{"compound": "CdInAlO4", "space_group": "R3m", "method": "DFT-PBE", "remark": "without LO-TO splitting", "top zone-centre optical mode [cm-1]": 649}
{"compound": "zinc-blende Si0.5Ge0.5", "system": "[110]–[001] shear strain: +5.4%", "method": "DFT (r2SCAN)", "remark": "without LO-TO splitting", "top zone-centre optical mode [cm-1]": 425, "expt.": "Si0.5Ge0.5 (diamond-type random alloy, Fd-3m): highest zone-centre phonon = 490 cm⁻¹ (film, 300 K, Raman scattering)"}
{"compound": "ZrNbF6", "space_group": "Fm-3m", "method": "PET-OMat-S (machine-learned potential)", "remark": "without LO-TO splitting", "top zone-centre optical mode [cm-1]": 555}
{"compound": "perovskite CsCdF3", "method": "DFT-PBEsol", "remark": "without LO-TO splitting", "top zone-centre optical mode [cm-1]": 373}
{"compound": "Al3P2As", "space_group": "P3m1", "system": "uniaxial [0001] strain of -0.75%", "method": "SevenNet-0 (machine-learned potential)", "remark": "without LO-TO splitting", "top zone-centre optical mode [cm-1]": 411}
{"compound": "B2 TiZn", "space_group": "Pm-3m", "system": "+1.6% (001) biaxial strain", "method": "DFT-PBEsol", "remark": "without LO-TO splitting", "top zone-centre optical mode [cm-1]": 229}
{"compound": "Bi2RuFeO6", "space_group": "R3", "method": "PET-OMat-S (machine-learned potential)", "remark": "without LO-TO splitting", "top zone-centre optical mode [cm-1]": 605}
{"compound": "ordered GaTe0.5Se0.5", "space_group": "R3m", "system": "+2% (0001) biaxial strain", "method": "DFT (LDA)", "remark": "without LO-TO splitting", "top zone-centre optical mode [cm-1]": 294}
{"compound": "dhcp Al", "system": "+2% (0001) biaxial strain", "method": "MEAM (force field)", "remark": "without LO-TO splitting", "top zone-centre optical mode [cm-1]": 314}
{"compound": "ZrCrN2", "space_group": "P4/mmm", "method": "DFT-PBEsol", "remark": "without LO-TO splitting", "top zone-centre optical mode [cm-1]": 570}
{"compound": "ordered TiGa0.5Al0.5", "space_group": "Cmmm", "system": "uniaxial [010] strain of +0.75%", "method": "DFT-PBE", "remark": "without LO-TO splitting", "top zone-centre optical mode [cm-1]": 327}
{"compound": "BiAlO3", "space_group": "R32", "method": "MACE-MPA-0 (machine-learned potential)", "remark": "without LO-TO splitting", "top zone-centre optical mode [cm-1]": 610}
{"compound": "HfSi5C6", "space_group": "P3m1", "method": "PET-OMat-S (machine-learned potential)", "remark": "without LO-TO splitting", "top zone-centre optical mode [cm-1]": 875}
{"compound": "Ba2AlTaO6", "space_group": "P4/mmm", "system": "-1% (001) biaxial strain", "method": "DFT-PBEsol", "remark": "without LO-TO splitting", "top zone-centre optical mode [cm-1]": 681}
{"compound": "cubic PbHfO3", "space_group": "Pm-3m", "method": "PET-MAD-S 1.6 (machine-learned potential)", "remark": "without LO-TO splitting", "top zone-centre optical mode [cm-1]": 573}
{"compound": "ordered PdSe0.5Te0.5", "space_group": "P-6m2", "system": "-2% (0001) biaxial strain", "method": "PET-MAD-S 1.6 (machine-learned potential)", "remark": "without LO-TO splitting", "top zone-centre optical mode [cm-1]": 144}